Computed values

GGA-PBEsol predicts that Mg4Hg3S6Se in R3m (at 1 GPa) (remark: without LO-TO splitting) has a highest-frequency Γ mode without LO–TO splitting of 388 cm⁻¹. DFT-LDA gives NiAs-type barium monoxide (-3% biaxial strain in the (11-20) plane) (remark: without LO-TO splitting) a highest-frequency Γ mode without LO–TO splitting of 458 cm⁻¹. As measured, unstrained BaO (Fm-3m) has a highest zone-centre phonon of 146 cm⁻¹ (infrared TO mode). MACE-MPA-0 (machine-learned potential) predicts that Sr2IrZn in R3m (remark: without LO-TO splitting) has a highest-frequency Γ mode without LO–TO splitting of 204 cm⁻¹. PET-OMAD-S (machine-learned potential) gives LiPtAl2 in Fm-3m (remark: without LO-TO splitting) a highest-frequency Γ mode without LO–TO splitting of 418 cm⁻¹. DFT-LDA gives NaHgSbS4 in I-4 (remark: doubtful: it relaxed to a cell whose proportions differ from the given one's by over 8%; without LO-TO splitting) a highest-frequency Γ mode without LO–TO splitting of 370 cm⁻¹. MACE-MPA-0 (machine-learned potential) gives MgPt2Ni in Cmmm (+2.25% shear strain between [010] and [100]) (remark: without LO-TO splitting) a highest-frequency Γ mode without LO–TO splitting of 310 cm⁻¹. PET-OMat-S (machine-learned potential) gives TaZr3CN3 in Pmm2 (remark: without LO-TO splitting) a highest-frequency Γ mode without LO–TO splitting of 602 cm⁻¹. r²SCAN gives InGaAl3Sb5 in Imm2 (remark: without LO-TO splitting) a highest-frequency Γ mode without LO–TO splitting of 332 cm⁻¹. GGA-PBEsol predicts that BaPdS2O6 in C2/c (remark: without LO-TO splitting) has a highest-frequency Γ mode without LO–TO splitting of 996 cm⁻¹. GGA-PBEsol predicts that CaCdSn2O6 in Imm2 (remark: without LO-TO splitting) has a highest-frequency Γ mode without LO–TO splitting of 710 cm⁻¹. PET-MAD-S 1.6 (machine-learned potential) predicts that Mg3Au3Ge in R-3m (remark: without LO-TO splitting) has a highest-frequency Γ mode without LO–TO splitting of 284 cm⁻¹. r²SCAN predicts that K2HSeI in P21/m (remark: without LO-TO splitting) has a highest-frequency Γ mode without LO–TO splitting of 2363 cm⁻¹.